With DFT-PBEsol, we obtain for ferberite (iron tungstate) (#13) (-2% uniaxial strain along [001]) a net magnetic moment μ of 0.7 Bohr magnetons per atom.
Calculations on trigonal YGaN$_2$ (#156) (at 3 GPa) with DFT-PBE yield a calculated minimum direct band gap of 1.119 eV.
With DFT-PBEsol, we obtain for orthorhombic CaMgTi$_2$O$_6$ (#44) a calculated density of 4.015 g/cm3, a mean NN distance of 1.969 Å, a lattice parameter a of 5.411 Å, a lattice constant b of 7.449 Å, a unit-cell parameter c of 5.256 Å and an average of the 12 shortest interatomic distances from the Mg site of 2.661 Å.
With revPBE, we obtain for orthorhombic PtNiAlAs (#31) (+1.5% biaxial strain in the (001) plane) a density of electronic states g(E) within roughly 0.2 eV on either side of the Fermi level of 0.329 states/eV per atom.
Calculations on triclinic ordered Sb$_2$Se$_{0.5}$Te$_{2.5}$ (#1) (+0.5% biaxial strain in the (010) plane) with DFT-HSE06 yield a calculated minimum direct band gap of 0.386 eV.
Calculations on IrRhCo2 (R-3m) (+1.5% shear strain between [0001] and [1-100]) with DFT-PBE yield a net magnetic moment μ of 0.9 Bohr magnetons per atom.
With PBE+D3(BJ), we obtain for orthorhombic antimony selenide (+3% biaxial strain in the (100) plane) an average electron effective mass of 0.26 mₑ. In experiments on unstrained Sb2Se3 (Pnma), the electron mass is 2.2 m_e.
With PBE+D3(BJ), we obtain for Ga4TeSe2S (P3m1) (P3m1 order with 0% unlike pairs) a cell volume per atom of 25 A^3/atom.
With PW91, we obtain for Mn3Co6Ga2Si (I4/mmm) (+1% biaxial strain in the (001) plane) a net magnetic moment μ of 1.1 Bohr magnetons per atom.
With DFT-PBEsol, we obtain for tetragonal NbPtSiP (#129) an E$_{form}$ of -0.5 eV per atom.
With DFT-PBEsol, we obtain for a 2D slab of HfZrO$_3$Te (+1% uniaxial strain along a shortest lattice vector) a calculated minimum direct band gap of 1.369 eV.
Calculations on Be5Au (F-43m) with BLYP (remark: doubtful) yield a bulk modulus B of 192 GPa.
Calculations on orthorhombic Ca$_3$PSb (#25) (-1.5% biaxial strain in the (010) plane) with DFT-PBEsol yield a d$_{max}$ from P to its first coordination shell of 2.867 Å and a strain perpendicular to the (010) plane of 0.886 %.
With rev-vdW-DF2, we obtain for trigonal HfSnS$_3$Se (#156) (+1.2% uniaxial strain along [1-100]) a calculated minimum direct band gap of 1.353 eV.
With PBEsol+D3(BJ), we obtain for CaF2 (Pnma) (-2% uniaxial strain along [010]) an average electron effective mass of 0.55 mₑ.
Calculations on HInO2 (Pmn21) (+3% uniaxial strain along [001]) with DFT-PBE yield a calculated minimum direct band gap of 1.883 eV. As measured, HInO2 (Pmn21) has an optical gap of 3.7 eV (at an unstated temperature, by diffuse reflectance, on a powder).